Calculated properties

Nb2Ru (P-3m1), at 6 GPa
functional: HISS
remark: without LO-TO splitting
highest zone-center phonon frequency: 275 cm⁻¹

Y2LuLaO6 (Pm), +1% uniaxial strain along [100]
functional: r2SCAN meta-GGA
energy relative to the unstrained cell: 0.533 meV/atom
uniaxial stress, positive in tension: 1.221 GPa

AgCuTa (P4/nmm)
functional: PET-OMat-S (machine-learned potential)
lowest optical phonon at the zone centre (negative if imaginary): 48.12 cm⁻¹

Hg2Zn5S6Se (Imm2)
functional: HSE06 hybrid DFT
formation energy: -0.7 eV per atom

Be2ZnHgS4 (P-42m), +0.5% biaxial strain in the (001) plane
functional: DFT-LDA
volume: 17 Å³ per atom

Ga7As4Sb3 (R3m), at 4 GPa
functional: DFT (PBEsol)
remark: without LO-TO splitting
highest zone-center phonon frequency: 272 cm⁻¹

KTlO2 (P63/mmc)
functional: AM05
remark: doubtful
mean electronic relative permittivity: 4.870
long-wavelength refractive index (mean over directions): 2.207

rock-salt BaO, +0.5% biaxial strain in the (001) plane
functional: r2SCAN meta-GGA
remark: doubtful: two programs disagree under PBEsol; without LO-TO splitting
highest zone-center phonon frequency: 117 cm⁻¹
measured: unstrained BaO (Fm-3m): highest zone-centre phonon = 146 cm⁻¹ (infrared TO mode)

Sn2P2Te5 (P-3m1)
functional: DFT-LDA
formation energy: 0.0 eV per atom

ZnV4GeC2 (P-6m2)
functional: TM
formation energy: -0.5 eV per atom

Sn2CdZnMg2O8 (Imm2)
functional: DFT (PBEsol)
remark: doubtful
hole mass (harmonic mean over directions): 1.882 m_e

TiZrN (Cmmm)
functional: TM
volume: 14 Å³ per atom

TlRbKI3 (C2/c)
functional: r2SCAN meta-GGA
mean electronic relative permittivity: 3.364
long-wavelength refractive index (mean over directions): 1.834

AuN2Te (P-1)
functional: optB88-vdW
mean electron effective mass: 0.85 electron masses

AlGa4Sb3As2 (Imm2)
functional: evGW@r2SCAN
calculated band gap: 1.2 eV

ZnBeTe2 (P-4m2)
functional: HSE06 hybrid DFT
remark: doubtful: it includes the strain energy of another functional's geometry
energy of mixing from ZnTe and BeTe in the F-43m structure: 24.27 meV/atom